formula	symmetry	system	theory	remark	result	observed
CdI2-type nickel ditelluride	-	-	optB88-vdW	-	magnetization M 0.00 μB per atom	-
CeN	Fm-3m	-	revTPSS	-	unit cell dimension a 5.027 Å	a = 5.01 Å (NaCl type, structure type probable)
BaTm2ZnO5	Pnma	-	DFT-HSE06	-	cell volume per atom 13.3 Å3/atom	volume = 13.57 Å³/atom (diffraction)
α-bismuth tantalate	-	based on the r2SCAN crystal structure	LC-ωPBE	-	computed min. direct gap 9.67 eV	BiTaO4 (P-1): band gap = 2.77 eV (powder, UV-visible diffuse reflectance)
cubic rubidium hexaiodotellurate	-	-	optB86b-vdW	-	computed bandgap energy 1.06 eV	Rb2TeI6 (P4/mnc): optical gap = 1.43 eV (optical)
Ba3Er2P4S16	Pbcn	based on the r2SCAN crystal structure	HISS	4f levels left out	computed min. direct gap 3.89 eV	-
zinc-blende InP	F-43m	-	DFT (LDA)	-	longitudinal acoustic velocity (vL) 4.88 km s⁻¹; shear wave velocity 2.63 km s⁻¹; Debye characteristic temperature 297 K	longitudinal speed of sound = 5.13 km/s, transverse speed of sound = 3.103 km/s (zincblende, 300 K, one of two shear modes), Debye temperature = 425 K (quoted as acoustic-phonon Debye temperature, approximate)
Zn2MoO4(SeO3)	P21	-	r2SCAN+D3	D3 may have made this false	heat of formation -1.63 eV per atom	-